Calculated properties

At the DFT-PBE level, iridium monoboride [I4_1md] shows an average volume per atom of 10.7 Å3/atom.

According to DFT-r2SCAN, Ta2AlC MAX phase [P63/mmc] (no spin) has an average volume per atom of 14.3 Å3/atom.

According to DFT-PBE, BeCSc [P6_3/mmc] has an average volume per atom of 10.2 Å3/atom.

According to DFT-HSE06, HfMgN2 [R-3m] has an average volume per atom of 11.2 Å3/atom.

According to r2SCAN+rVV10, AuInS2 [R-3m] has an average volume per atom of 23.4 Å3/atom.

At the r2SCAN+rVV10 level, Cs2PaF7 [Cmme] shows an average volume per atom of 22.6 Å3/atom. Experimentally, Cs2PaF7 (C2/c) has a volume of 18.07 Å³/atom (100 K, diffraction).

At the DFT-r2SCAN level, NbW3 [Fm-3m] (no spin) shows an average volume per atom of 16.3 Å3/atom.

According to DFT-PBE, As2B4V3 [P-3m1] has an average volume per atom of 10.6 Å3/atom.

At the DFT-r2SCAN level, GeHMnZr [P4/nmm] shows an average volume per atom of 12.8 Å3/atom.

According to r2SCAN+rVV10, copper(II) gallate [I4_1/amd] has an average volume per atom of 10.1 Å3/atom.

At the DFT-PBEsol level, LaLiO6Tc2 [Pmc2_1] shows an average volume per atom of 11.5 Å3/atom.

According to DFT-PBE, F6PdSn [R-3] has an average volume per atom of 15.6 Å3/atom.